{"compound": "Cd3Hg2S2Te3", "space_group": "Imm2", "method": "PBEsol", "cell volume per atom [Å^3/atom]": 30.2}
{"compound": "GaAl2PAs2", "space_group": "#156", "method": "PET-OMat-S (machine-learned potential)", "cell volume per atom [Å^3/atom]": 22.7}
{"compound": "tricalcium silicate", "space_group": "#215", "method": "LDA", "cell volume per atom [Å^3/atom]": 13.0, "experiment": "Ca3SiO5 (Cm): volume 13.36 Å³/atom (diffraction)"}
{"compound": "Ba2CaMgN8", "space_group": "C2", "method": "MS-PBEl", "cell volume per atom [Å^3/atom]": 16.7}
{"compound": "W5Mo3", "space_group": "#115", "method": "PBEsol", "cell volume per atom [Å^3/atom]": 15.8}
{"compound": "BaCu3O4", "space_group": "#65", "system": "+1% biaxial strain in the (010) plane", "method": "BEEF-vdW", "cell volume per atom [Å^3/atom]": 16.0, "experiment": "unstrained BaCu3O4 (Cmmm): volume 14.97 Å³/atom (diffraction)"}
{"compound": "Ba2TiTaO6", "space_group": "Fm-3m", "method": "r²SCAN+rVV10", "cell volume per atom [Å^3/atom]": 13.2}
{"compound": "Mg2CuAgAl2", "space_group": "#12", "method": "AM05", "cell volume per atom [Å^3/atom]": 16.8}
{"compound": "BaCaAuP", "space_group": "F-43m", "method": "PBEsol", "cell volume per atom [Å^3/atom]": 25.6}
{"compound": "SrRhSi3", "space_group": "#107", "method": "rev-vdW-DF2", "cell volume per atom [Å^3/atom]": 18.2}
{"compound": "Rb2Na2MgZn3As4", "space_group": "#42", "system": "at 4.5 GPa", "method": "r2SCAN", "cell volume per atom [Å^3/atom]": 22.1}
{"compound": "GaAl3P2Bi2", "space_group": "R3m", "system": "+0.75% biaxial strain in the (0001) plane", "method": "PBEsol+D3(BJ)", "cell volume per atom [Å^3/atom]": 25.1}
{"compound": "K3SH", "space_group": "#221", "method": "LDA", "cell volume per atom [Å^3/atom]": 23.2}
{"compound": "LiVSe3", "space_group": "#8", "method": "optB88-vdW", "cell volume per atom [Å^3/atom]": 25.2}
{"compound": "Ba2SrH3O3Br3", "space_group": "R3", "method": "BEEF-vdW", "cell volume per atom [Å^3/atom]": 22.7}
{"compound": "Cd3HgTe4", "space_group": "#160", "method": "r2SCAN", "cell volume per atom [Å^3/atom]": 35.3}